## ordered Sc2Zn3Si0.5Ge0.5 (Fmm2, No. 42)
DFT (LDA) results
theoretical band gap: 0.00 eV

## Ru5Rh, (100) film, about 12 Å thick ({10-11} on the underlying hexagonal axes)
hybrid DFT (HSE06) results
theoretical band gap: 0.00 eV

## Pt4 Rh4 Ru1, (100)-cut slab, about 8 Å thick (on the ordered crystal's own axes)
DFT (r2SCAN) results
theoretical band gap: 0.00 eV

## Ba1 H1 Sb1 (P1, No. 1)
DFT (LDA) results
theoretical band gap: 0.21 eV

## Ir1 Rh4, (110)-cut slab, about 8 Å thick ({210} on the underlying cubic axes), with Pt for the outermost Rh
HSE12s results
theoretical band gap: 0.00 eV

## Ru5 Sc4 Zr1 (P4/mmm, No. 123), (1 1 0) surface, 6.8 Å film
hybrid DFT (HSE06) results
theoretical band gap: 0.00 eV

## Co1 Cr1 O4 (Cmcm, No. 63)
DFT (r2SCAN) results
theoretical band gap: 0.44 eV

## Al5 Cu1 Ni2 Ti2 (P4/mbm, No. 127), (1 0 0) surface, 8.7 Å film
hybrid DFT (HSE06) results
theoretical band gap: 0.00 eV

## Ba2 Ge1 O4 (I4/mmm, No. 139), (0 0 1) surface, 12.9 Å film
DFT-PBEsol results
theoretical band gap: 2.20 eV

## NaOsO3 (Pnma), (100) surface, 8.0 Å film
vdW-DF-cx results
theoretical band gap: 0.00 eV
expt.: bulk NaOsO3 (Pnma): band gap = 0.1 eV (extrapolated to 0 K, by optical conductivity)

## ordered Ga0.2Al0.8N (I-4, No. 82), (1 0 0) surface, 10.4 Å film
HSEsol results
theoretical band gap: 1.86 eV

## Ag2 Hg1 Se3 Si1 Te1 (Cm, No. 8), (0 1 0) surface, 16.7 Å film
hybrid DFT (HSE06) results
theoretical band gap: 1.47 eV

## SrRhAs (P213)
hybrid DFT (HSE06) results
theoretical band gap: 0.00 eV

## FeIr3Ga2 (P4/mmm)
mBEEF results
theoretical band gap: 0.00 eV

## Ca1 La1 Zn1 (I4mm, No. 107), (1 0 0) surface, 9.0 Å film
hybrid DFT (HSE06) results
theoretical band gap: 0.00 eV

## monoclinic Sr2ScSbO6
hybrid DFT (HSE06) results
theoretical band gap: 5.78 eV

## Nb1 Ru2 Ti1 (P4/mmm, No. 123), (1 1 0) surface, 10.8 Å film
hybrid DFT (HSE06) results
theoretical band gap: 0.00 eV

## LaY4Au5, (110) film, about 10 Å thick
HSEsol results
theoretical band gap: 0.00 eV

## Au1 Pd3 Zn4 (P4/mmm, No. 123)
hybrid DFT (HSE06) results
theoretical band gap: 0.00 eV

## AlGa3Te2SSe (Cm)
GW (G₀W₀@PBEsol) results
theoretical band gap: 1.31 eV

## Co1 Ru1 Sc1 Zr1 (F-43m, No. 216)
DFT (LDA) results
theoretical band gap: 0.00 eV

## Y4Rh2Au (R-3m), (10-11) surface, 12.4 Å film
hybrid DFT (HSE06) results
theoretical band gap: 0.00 eV

## C1 K1 N1 (Pmmn, No. 59), (0 0 1) surface, 10.5 Å film
PBEsol+D3(BJ) results
theoretical band gap: 4.63 eV

## Ge3 Hf1 O8 (P2, No. 3)
DFT (r2SCAN) results
theoretical band gap: 3.39 eV